Task: estimate the LAK result for Ca2Pd3AgGa4 (space group P-4m2).
Answer: mean density of states in a window of roughly ±0.2 eV centred on E_F 0.512 states/eV per atom

Task: estimate the PBEsol result for SrAu3Ga (space group P4/nmm, No. 129).
Answer: theoretical bandgap energy 0.00 eV

Q: What does r2SCAN give for Cs2U2O7 (space group C2/m, No. 12) (+0.75% biaxial strain in the (001) plane)?
A: The E_strained − E_unstrained is 1.248 meV per atom and the average in-plane stress (tensile positive) is 1.363 GPa.

Q: What does WC give for Y2ZrN3 (space group P-3m1, No. 164)?
A: The mean density of states in a window of roughly ±0.2 eV centred on E_F is 0.192 states/eV per atom.

Q: What does LAK give for Hf6NO (space group P-3)?
A: The mean density of states in a window of roughly ±0.4 eV centred on E_F is 0.424 states/eV per atom.

Task: estimate the SCAN result for Ag2CuF4 (space group Cmce, No. 64) (+1% biaxial strain in the (001) plane, other dimensions held).
Answer: theoretical bandgap energy 1.16 eV

Q: What does HSE06 give for Li3UO4 (space group Cmmm, No. 65)?
A: The maximum site-projected spin moment is 0.816 μB.

Task: estimate the CAM-B3LYP result for C10H12N2 (space group P21/c, No. 14) (at 0.5 GPa).
Answer: theoretical smallest valence-to-conduction band gap at the same k-point 7.967 eV

Task: estimate the TM result for ordered InTe0.5Se0.5 (space group P-6m2, No. 187) (P-6m2 order with 0% unlike pairs) (remark: doubtful: it includes the strain energy of another functional's geometry).
Answer: E − E(P-6m2 order, 33% unlike pairs) -0.086 meV per atom

Q: What does evGW@r2SCAN give for Ta3NbO10 (space group Cm) (+1.6% biaxial strain in the (001) plane)?
A: The theoretical smallest valence-to-conduction band gap at the same k-point is 3.623 eV.

Q: What does GW (G0W0 from r2SCAN) give for 2H delafossite YCuO2 (-4.5% biaxial strain in the (0001) plane)?
A: The theoretical bandgap energy is 3.58 eV.
When unstrained YCuO2 (phase not stated) is measured, the optical gap is 3.5 eV.

Q: What does SevenNet-l3i5 (machine-learned potential) give for TiCo3 (space group Pm-3m) (on the lattice of ZrCo3)?
A: The Voigt–Reuss–Hill shear modulus is 32.18 GPa, the isotropic Young's modulus in the Voigt–Reuss–Hill (VRH) scheme is 89.58 GPa, the C11 is 162.6 GPa, the C12 is 125.7 GPa, the C44 is 46.70 GPa and the Poisson's ratio (Hill) is 0.392.

Task: estimate the PET-MAD-S 1.6+D3(BJ) (machine-learned potential) result for LiC2N3 (space group Cmcm, No. 63).
Answer: lowest zone-center optical phonon frequency (negative if imaginary) 54.35 cm^-1

Task: estimate the r2SCAN+rVV10 result for Pd2Se3 (space group R-3m, No. 166) (on the lattice of Pd2Te3).
Answer: mean density of states in a window of roughly ±0.2 eV centred on E_F 0.383 states/eV per atom

Task: estimate the MEAM (force field) result for Mn2Fe3Co2 (space group Cm, No. 8) (remark: doubtful: this method may have relaxed the cell to another structure than the given one).
Answer: lowest zone-center optical phonon frequency (negative if imaginary) 37.78 cm^-1

Task: estimate the PET-MAD-S 1.6 (machine-learned potential) result for famatinite Cu3SbS4 (-1.6% uniaxial strain along [110]).
Answer: volume per atom 19.2 Å^3/atom
In experiments on unstrained Cu3SbS4 (I-42m), the volume is 19.49 Å³/atom (diffraction).

Q: What does PBEsol give for AgBC4N4 (space group P-43m, No. 215) (+1.6% uniaxial strain along [001])?
A: The volume per atom is 18.4 Å^3/atom.

Q: What does MACE-MPA-0 (machine-learned potential) give for V2TiZr2N5 (space group R3m)?
A: The volume per atom is 10.2 Å^3/atom.

Task: estimate the r2SCAN+D3(BJ) result for epsilon-TeI4 (-1.2% biaxial strain in the (001) plane).
Answer: effective mass of electrons 1.05 m0

Task: estimate the r2SCAN result for RbMgBiCl6 (space group P312, No. 149) (at 4.5 GPa).
Answer: strong-absorption edge at α = 10 × 10⁴ cm⁻¹ 4.530 eV, optical reflectivity at a wavelength of 589 nm 10.71 %, n(589 nm) 1.973, k (589 nm) 0.000, n(193 nm) 1.439 and k (193 nm) 1.348

Q: What does HSE06+D3(BJ) give for AlOBr (space group Pmmn, No. 59) (remark: doubtful)?
A: The harmonic mean of the directional hole effective masses is 1.044 m0.

Q: What does HSE06 give for EuNi2Sb2 (space group I4/mmm, No. 139) (remark: doubtful: it includes the strain energy of another functional's geometry)?
A: The ΔH_f is -0.65 eV/atom.

Task: estimate the PET-OMat-S (machine-learned potential) result for Hf2Rh2Zn (space group P4/mbm).
Answer: bulk elastic modulus 138 GPa

Q: What does HSE06 give for Pb3O4 (space group Pbam, No. 55)?
A: The theoretical smallest valence-to-conduction band gap at the same k-point is 2.645 eV and the harmonic mean of the directional hole effective masses is 0.666 m0.